| Crystal | Space group | Case | experiment | Method | Remark | Result |
|---|---|---|---|---|---|---|
| TaNbV | Imma | - | - | PET-OMat-S (machine-learned potential) | - | Hill-averaged shear modulus G$_H$ 44.14 GPa; VRH-averaged elastic modulus E 122.3 GPa |
| WO$_3$ | Pm-3m | - | - | PET-MAD-S 1.6 (machine-learned potential) | - | relative energy vs. the Pbcm polymorph 40.21 meV/atom |
| InGaO$_2$ | P-6m2 | - | - | PBE+D4 | - | atomic volume 14.8 Å³ per atom |
| ScBN$_2$ | P3m1 | - | - | LAK | doubtful | m$_e$* 0.84 mₑ |
| Ge$_3$Si$_3$N$_8$ | Imm2 | +1% biaxial strain parallel to (001) | - | PBE0@PBE | - | calculated energy band gap 4.09 eV |
| Mg2TlAlCl8 | Cmmm | at 2 GPa | - | DFT-PBEsol | - | calculated energy band gap 1.79 eV |
| FePt$_2$Ni | P3m1 | - | - | LAK | - | calculated energy band gap 0.00 eV |
| Si$_3$N$_4$ | I-43d | cell parameters taken from Ge$_3$N$_4$ | unstrained Si3N4 (Fd-3m): band gap 4.85 eV (powder, soft X-ray emission and absorption) | HSE06@PBE | - | calculated smallest valence-to-conduction band gap at the same k-point 3.864 eV |